{"compound": "tetragonal Ga₂AlPAs₂", "space_group": "I4̄m2", "method": "DFT-PBEsol", "remark": "doubtful", "static dielectric constant": 13.4}
{"compound": "tetragonal CaPbTi₂O₆", "space_group": "P4mm", "system": "+1.5% [110] uniaxial strain, lateral dimensions fixed", "method": "DFT-PBE", "remark": "doubtful", "electron effective mass [electron masses]": 0.92}
{"compound": "antifluorite lithia", "system": "+3.6% equibiaxial strain in (110)", "method": "WC", "lowest optical phonon at the zone centre (negative if imaginary) [cm⁻¹]": 352.9}
{"compound": "CdZn2Te3", "space_group": "P3m1", "system": "at 2 GPa", "method": "SevenNet-l3i5 (machine-learned potential)", "volume [Å³ per atom]": 30.4}
{"compound": "rhombohedral Sc₄InAl₂N₇", "space_group": "R3m", "system": "+1.5% strain applied along the [11̄00] axis", "method": "DFT-PBE", "mean transverse strain [%]": -0.343}
{"compound": "AlBNSb", "space_group": "P-6m2", "method": "PET-MAD-S 1.6+D3(BJ) (machine-learned potential)", "volume [Å³ per atom]": 18.3}
{"compound": "C", "system": "sheet, +4.8% uniaxial strain in its plane, at right angles to a shortest lattice vector, other dimensions held", "method": "SCAN", "electron affinity [eV]": 4.42}
{"compound": "tetragonal TiHfCN", "space_group": "P4/mmm", "system": "+2% equibiaxial strain in (001)", "method": "DFT-PBE", "density of states within about 0.2 eV of the Fermi level [states/eV per atom]": 0.292, "mean Fermi velocity [10⁵ m/s]": 6.709, "energy relative to the unstrained cell [meV/atom]": 16.47, "mean in-plane stress, positive in tension [GPa]": 11.26}
{"compound": "RuRhCo2", "space_group": "P3m1", "method": "PET-OMat-S (machine-learned potential)", "elastic constant C44 [GPa]": 96.74, "Poisson's ratio (Hill average)": 0.277, "longitudinal speed of sound in a polycrystal [km/s]": 5.878, "transverse speed of sound in a polycrystal [km/s]": 3.265, "elastic Debye temperature [K]": 465.3}
{"compound": "Ga3AlN4", "space_group": "P3m1", "system": "-0.75% uniaxial strain along [0001]", "method": "DFT-PBE", "remark": "without LO-TO splitting", "highest zone-center phonon [cm⁻¹]": 747}
{"compound": "monoclinic sodium ferrite", "space_group": "C2/m", "system": "+1.5% equibiaxial strain in (001)", "method": "LAK", "largest spin moment on one atom [μB]": 4.128, "experimental value": "unstrained NaFeO2 (β, Pna21): ordered moment = 4.2 μB (for Fe, 290 K)"}
{"compound": "Al5PAs4", "space_group": "R3m", "method": "PET-MAD-S 1.6 (machine-learned potential)", "lowest optical phonon at the zone centre (negative if imaginary) [cm⁻¹]": 53.89}
{"compound": "hexagonal silicon dioxide", "space_group": "P6₂22", "system": "-1.2% equibiaxial strain in (101̄0)", "method": "optB88-vdW", "calculated band gap [eV]": 5.74, "experimental value": "unstrained SiO2 (amorphous, fused silica): band gap = 9.0 eV (298 K)"}
{"compound": "rhombohedral sodium niobium oxide", "space_group": "R3m", "method": "HSE06@PBE", "calculated smallest direct gap [eV]": 5.316, "experimental value": "NaNbO3 (Pbcm): smallest direct gap = 4.45 eV (295 K, spectroscopic ellipsometry)"}
{"compound": "monoclinic Ti₂NbVO₈", "space_group": "C2/m", "method": "CHGNet 0.3.0 (machine-learned potential)", "bulk modulus [GPa]": 185}
{"compound": "cubic perovskite strontium titanium oxide", "system": "(110)-plane biaxial strain: +2.4%, cell clamped out of plane", "method": "DFT-PBEsol", "energy relative to the unstrained cell [meV/atom]": 17.03, "mean in-plane stress, positive in tension [GPa]": 9.473}